Calculated properties

Crystal  Symmetry  System  Theory  Remark  Result  measured
Nb₂CAs MAX phase  -  -  rVV10  -  c33 322 GPa; c44 152 GPa; c66 102 GPa  -
L12 TaRh₃  -  -  optB86b-vdW  -  E_f -0.62 eV/atom  -
C14 GdRu₂  -  -  DFT (PBE)  -  E_f -0.25 eV/atom  formation enthalpy = -65.1 kJ/mol (powder, direct synthesis calorimetry)
B1 calcium monosulfide  -  -  rVV10  -  Γ-point TO mode frequency 225 1/cm  zone-centre TO phonon = 229 cm⁻¹
alpha-FeP4  P21/c  -  optB88-vdW  -  cell volume per atom 14.7 Å³/atom  FeP4 (C2221): volume = 14.13 Å³/atom (diffraction)
ThSi2-type barium digermanide  -  structure from HSE06 relaxation  HSE06 with spin-orbit coupling  -  theoretical band gap 0.00 eV  BaGe2 (orthorhombic, Pnma): band gap = 1.0 eV
sodium octaborate  P2₁/c  -  DFT (PBEsol)  -  cell volume per atom 10.7 Å³/atom  volume = 10.47 Å³/atom (diffraction)
Na₇Co₂O₆  C2/c  -  r2SCAN meta-GGA  -  cohesion energy 3.71 eV/atom  -
osmium sesquisilicide  Pbcn  -  DFT (PBEsol)  -  E_f -0.50 eV/atom  formation enthalpy = -0.429 eV/atom (298 K)
CeWO₄Cl  Pc  using the r2SCAN+U-optimized structure  r2SCANh  -  theoretical band gap 1.98 eV  -
spinel zinc chromite  -  -  rev-vdW-DF2  -  Cr spin moment 2.33 μ_B  -
Magnéli phase tetravanadium heptoxide  -  -  HSEsol  in its own antiferromagnetic order  net spin moment 0.00 Bohr magnetons per atom  -
B1 lead sulphide  -  -  revPBE  -  E_f -0.51 eV/atom  formation enthalpy = -100.4 kJ/mol, or -0.5203 eV/atom (298 K)
SrAuSi₃  I4mm  -  rev-vdW-DF2  -  longitudinal elastic wave velocity 4.72 km s⁻¹; shear-wave speed 2.55 km s⁻¹; Debye temperature 314 K  Debye temperature = 410 K (BaNiSn3 type, polycrystal, calorimetric, specific heat)
orthorhombic CsPbBr3  Pnma  -  RPBE  -  bulk modulus B_0 14 GPa  bulk modulus = 17.5 GPa (orthorhombic perovskite, 300 K, high-pressure synchrotron powder XRD)
α-manganese sulphate  -  -  revPBE+D3  D3 may have made this false  cell volume per atom 12.1 Å³/atom  volume = 12.09 Å³/atom (diffraction)
TiAu₂  I4/mmm  -  RPBE  -  E_f -0.43 eV/atom  -
Li3NiCoMnO6  C2  -  r2SCAN meta-GGA  -  cell volume per atom 8.3 Å³/atom  -
LiBO2  P21/c  on the r2SCAN structure  AFQMC  -  cohesion energy 5.88 eV/atom  -
barium copper sulfide fluoride  P4/nmm  -  revTPSS  -  E_f -2.04 eV/atom  -
URu2Si2  I4/mmm  -  revPBE+D3  -  cell volume per atom 15.8 Å³/atom  volume = 16.32 Å³/atom (diffraction)
β-tripotassium hexafluoroaluminate  -  -  RPBE  -  cell length a 13.931 Å; lattice parameter c 8.941 Å  -
La₄Cu₆MnS₁₀  P1̄  -  r2SCANh  -  cell volume per atom 19.4 Å³/atom  volume = 19.36 Å³/atom (diffraction)
rock-salt SrSe  Fm-3m  -  HSEsol  -  E_f -2.30 eV/atom  formation enthalpy = -385.8 kJ/mol (298 K)
kyawthuite (bismuth antimonate)  -  -  PBEsol, harmonic, on the crystal relaxed again in that  without LO-TO splitting  highest phonon wavenumber at q = 0 (without LO–TO splitting) 734 1/cm  highest zone-centre phonon = 783 cm⁻¹ (powder, Raman)
aluminate sodalite Ca₄Al₆WO₁₆  I4̄3m  -  B3LYP  -  cell length a 9.420 Å  a = 9.29 Å (diffraction)
zinc-blende CdSe  F-43m  -  PBE+D3  -  c33 60.2 GPa; c44 20.7 GPa; c66 20.7 GPa  -
CdSb-type zinc monoantimonide  -  -  SCAN  -  G_iso 33.4 GPa; orientation-averaged Young's modulus 83.7 GPa; isotropic Poisson ratio ν 0.251; c11 98.3 GPa; c12 34.0 GPa; c13 34.6 GPa  shear modulus = 30.6 GPa (polycrystal, 295 K, from ultrasonic speeds and density), Young's modulus = 80.6 GPa (single crystal, 300 K, Hill average of ultrasonic elastic constants), Poisson's ratio = 0.253 (single crystal, 300 K, Hill average of ultrasonic elastic constants)
apatite pentacalcium fluoride triphosphate  -  -  r2SCAN meta-GGA  -  theoretical band gap 6.41 eV  -
iridium(IV) selenide  Pnma  -  DFT (PBEsol)  -  cell volume per atom 19.4 Å³/atom  volume = 19.35 Å³/atom (diffraction)
potassium lutetium double tungstate  C2/c  -  DFT (PBE)  -  cell length a 10.862 Å; b-axis length 10.361 Å; lattice parameter c 7.588 Å; unit cell parameter beta 131.27 deg  a = 10.576, b = 10.214, c = 7.487 Å (single crystal, single-crystal X-ray diffraction, on the paper's own axes)
YNiSb  F-43m  on the r2SCAN structure  PBE0  -  theoretical E_g (direct) 2.05 eV  -